Computed values

- GaAl5As4Sb2 (P1, #1), +2% biaxial strain in the (100) plane: DFT (PBE) E(ε) − E(0) 7.777 meV/atom, average in-plane normal stress (+ tensile, − compressive) 2.401 GPa
- ordered AlAs0.5Sb0.5 (R3m, #160), at 2 GPa: DFT (PBEsol) cell parameter a 4.145 angstrom, cell length c 20.37 angstrom, density 4.119 g/cm^3, average nearest-neighbor distance 2.494 angstrom, mean bond length between the As site and its 4 nearest neighbours 2.486 angstrom
- intermetallic Mg6LuSc (P-6m2, #187): DFT (PBE) E_form -0.03 eV per atom
- SnSe (tin(II) selenide), nanosheet, -0.75% biaxial strain in its plane: DFT (PBE) CBM depth below vacuum 3.42 eV
- rock-salt strontium telluride, -2.4% biaxial strain in the (111) plane: DFT (r2SCAN) calculated direct gap Eg,dir 2.656 eV; vs experiment: unstrained SrTe (Fm-3m): smallest direct gap = 3.6 eV (optical spectroscopy)
- ScAlO3 (R3c): RPBE (remark: doubtful) average electron effective mass 2.82 m_e
- GeSi5N8 (Pm), -4.5% biaxial strain in the (001) plane, other dimensions held: DFT (PBE) average electron effective mass 0.77 m_e
- HfZrCu2Si4 (P4mm), +1% biaxial strain in the (001) plane: DFT (PBEsol) calculated Eg 0.00 eV
- BaMnF4 (Cmc21): PBE+U volume 16.6 Å³ per atom; vs experiment: volume = 16.13 Å³/atom (296 K, diffraction)
- GaAlBN3 (P3m1): LAK calculated Eg 3.71 eV
- Sn2C (P3m1): MACE-MPA-0 (machine-learned potential) E_form 0.59 eV per atom
- Ba2RuNbO6 (P4/mmm), +3% uniaxial strain along [110]: HSE03 largest on-site spin moment 0.839 Bohr magnetons
- lead tin hafnium oxide (Pb2SnHfO6) (P4/mmm, #123): mBJ calculated direct gap Eg,dir 3.673 eV
- ordered Ga0.5Al0.5 (C2/m, #12), +3% biaxial strain in the (001) plane: MACE-MPA-0 (machine-learned potential) E(ε) − E(0) 5.935 meV/atom, average in-plane normal stress (+ tensile, − compressive) 1.708 GPa
- ordered YSc0.5In0.5N2 (Cm, #8): DFT (PBEsol) polycrystalline transverse sound velocity 4.085 km/s, θD from elastic constants 572.4 K
- L12 Fe3Pd: DFT (PBE) electronic density of states near the Fermi level (within about 0.2 eV) 1.137 states/eV per atom, spin polarisation near the Fermi level -74.70 %, largest on-site spin moment 2.742 Bohr magnetons, direction-averaged Drude plasma frequency 6.175 eV, direction-averaged ρλ 6.566 10⁻¹⁶ Ω m²